First-principles data

At the PBEsol level, Zr₂LaKO₆ (Pmm2) (under 8 GPa pressure) shows a volume of 13.3 Å³/atom.

According to WC, HfZrSi2O8 (I-4m2) (at 20 GPa) has a volume of 10.1 Å³/atom.

At the r²SCAN level, GeSi₄C (P3m1) shows a volume of 17.4 Å³/atom.

At the r²SCAN level, WCuSe₄ (P1̄) shows a volume of 21.7 Å³/atom.

According to r²SCAN, B2SbAs (R3m) has a volume of 16.0 Å³/atom.

According to LDA, ZnCd₃Te₂Se₂ (Cmm2) (ε_[010] = -0.75%, uniaxial) has a volume of 28.5 Å³/atom.

According to PBE, MgO (P4₂/mnm) (ε_[001] = +2%, uniaxial) has a volume of 12.8 Å³/atom. In the lab, unstrained MgO (Fm-3m) shows a volume of 9.35 Å³/atom (300 K, diffraction).

According to PET-OMAD-S (machine-learned potential), SnCaNa₂O₄ (C2/m) (+1.6% (010) biaxial strain) has a volume of 13.1 Å³/atom.

According to r²SCAN, AlGaIn₂S₆ (P6̄m2) (under 2 GPa pressure) has a volume of 20.4 Å³/atom.

At the MEAM (force field) level, hcp Co (P63/mmc) (started as hcp) shows a volume of 11.1 Å³/atom. In the lab, it shows a volume of 11.07 Å³/atom (diffraction).

According to PBEsol, CsCl-type CsI (Pm3̄m) has a volume of 45.6 Å³/atom. In experiments on it, the volume is 47.62 Å³/atom (diffraction).

At the PBE level, AlIn₅Sb₆ (Immm) shows a volume of 27.5 Å³/atom.

At the Buckingham (force field) level, TiO₂(B) (-1.5% (001) biaxial strain) shows a volume of 11.7 Å³/atom. Measurements on unstrained TiO2 (P42/mnm) find a volume of 10.41 Å³/atom (diffraction).

According to PBE, InS (Pnnm) has a volume of 26.1 Å³/atom. Experimentally, it has a volume of 23.29 Å³/atom (diffraction).

At the GFN1-xTB (tight binding) level, Al₄NPAs₂ (Cm) (+3% (001) biaxial strain) shows a volume of 19.5 Å³/atom.

According to Stillinger-Weber (force field), HgZn₂S₂Se (Cm) has a volume of 22.6 Å³/atom.